Simulation summary

crystal  space group  system  experiment  method  volume [Å³/atom]
WC-type NbN  P-6m2  at 9 GPa  NbN (P-6m2) at ambient pressure: volume 10.44 Å³/atom (diffraction)  MACE-MPA-0 (machine-learned potential)  11